Calculated properties

Au3CuSn4 (space group Pmma) (+2% uniaxial strain along [001]) was studied in SevenNet-0 (machine-learned potential), where its volume equals 22.8 Å³ per atom. HfGeO4 (space group Cmmm) was studied in r2SCAN, where its volume equals 10.9 Å³ per atom. When HfGeO4 (I41/a) is measured, the volume is 10.34 Å³/atom (diffraction). scheelite LaNbO4 (at 5 GPa) was studied in PET-OMat-S (machine-learned potential), where its volume equals 13.9 Å³ per atom. Experiment gives LaNbO4 (C2/c) at ambient pressure a volume of 13.85 Å³/atom (diffraction). Within PET-OMAD-S (machine-learned potential), rhombohedral KNbO3 (space group R3m) is found to have a volume of 12.9 Å³ per atom. In experiments on KNbO3 (P4mm), the volume is 12.98 Å³/atom (diffraction). Within PBEsol, Al6S7 (space group P2_1/m) (at 6 GPa) is found to have a volume of 16.3 Å³ per atom. BaGd2FeSe5 (space group I4/mcm) was studied in PBE+U, where its volume equals 25.6 Å³ per atom. SnSi5C6 (space group P3m1) (+1.6% uniaxial strain along [0001]) was studied in MACE-MPA-0+D3(BJ) (machine-learned potential), where its volume equals 11.3 Å³ per atom. Within SevenNet-l3i5 (machine-learned potential), MgZnSi2O6 (space group R3) is found to have a volume of 9.2 Å³ per atom. Ca2BiNbO6 (space group Amm2) was studied in r2SCAN+rVV10, where its volume equals 20.6 Å³ per atom. WMoN2 (space group Pmm2) (-1% uniaxial strain along [100]) was studied in PET-OMat-S (machine-learned potential), where its volume equals 10.2 Å³ per atom. Within PW91, delafossite CuInO2 (space group R-3m) (+2.25% biaxial strain in the (11-20) plane) is found to have a volume of 14.6 Å³ per atom. When unstrained CuInO2 (R-3m) is measured, the volume is 13.60 Å³/atom (diffraction). BaZrO2Se (space group P4/mmm) (at 10 GPa) was studied in r2SCAN, where its volume equals 18.2 Å³ per atom. PtAgCu2 (space group R-3m) (+1.6% uniaxial strain along [0001]) was studied in EAM (force field), where its volume equals 13.9 Å³ per atom. TiSiN2O (space group Cm) was studied in MACE-MPA-0 (machine-learned potential), where its volume equals 13.2 Å³ per atom. Within PBE+D3(BJ), InS (space group C2/m) is found to have a volume of 22.9 Å³ per atom. Measurements on InS (Pnnm) find a volume of 23.29 Å³/atom (diffraction). AlB2-type ZrB2 (space group P6/mmm) was studied in PBE, where its volume equals 10.3 Å³ per atom. When ZrB2 (P6/mmm) is measured, the volume is 10.18 Å³/atom (diffraction).